C12H4I4Se2S4 (P-1), at 2 GPa
functional: hybrid DFT (HSE06)
calculated minimum direct band gap: 0.194 eV

Pb3SSe2 (P-3m1), +1.5% biaxial strain in the (0001) plane, other dimensions held
functional: DFT (r2SCAN)
calculated minimum direct band gap: 0.759 eV

BiSeI (bismuth selenoiodide) (P2_1/m), -0.5% biaxial strain in the (100) plane
functional: HSE06+D3(BJ)
calculated minimum direct band gap: 2.126 eV
expt.: BiSeI (Pnma): smallest direct gap 1.39 eV (film, room-temperature photoluminescence peak)

chrysene (C18H12), at 0.5 GPa
functional: SCAN+rVV10
calculated minimum direct band gap: 2.654 eV
expt.: C18H12 (C2/c) at ambient pressure: optical gap 3.3 eV (20 K, transmission EELS)

In6Al3GaP10 (Pm)
functional: GLLB-SC
calculated minimum direct band gap: 2.025 eV

CCl4 (carbon tetrachloride) (C2/c), at 8 GPa
functional: DFT (LDA)
calculated minimum direct band gap: 4.045 eV

SrBi2S4 (Cmcm)
functional: HSE06+D3(BJ)
calculated minimum direct band gap: 1.582 eV

C46H26Br6N8O12 (P-1)
functional: HSE06+D3(BJ)
calculated minimum direct band gap: 2.267 eV

ZnAl4Sb4S (R3m)
functional: rev-vdW-DF2
calculated minimum direct band gap: 0.342 eV

Cd4Mg4Se7Te (Pmm2)
functional: hybrid DFT (HSE06)
calculated minimum direct band gap: 2.172 eV

GePtS3Se (Pm)
functional: MN12-SX
calculated minimum direct band gap: 1.597 eV

Cs4Mg2Cd2Sb3As (Fmm2)
functional: hybrid DFT (HSE06)
calculated minimum direct band gap: 0.928 eV

SrPdS (I4_1md)
functional: hybrid DFT (HSE06)
calculated minimum direct band gap: 0.929 eV

W2SO5 (P4mm)
functional: HSE12
calculated minimum direct band gap: 2.207 eV

Kr (Fm-3m), at 1 GPa
functional: LDA+SOC
calculated minimum direct band gap: 6.527 eV
expt.: Kr (solid, Fm-3m) at ambient pressure: band gap 11.7 eV (20 K, optical absorption)

C17H22B10 (P-1), at 4 GPa
functional: Hartree-Fock
calculated minimum direct band gap: 7.641 eV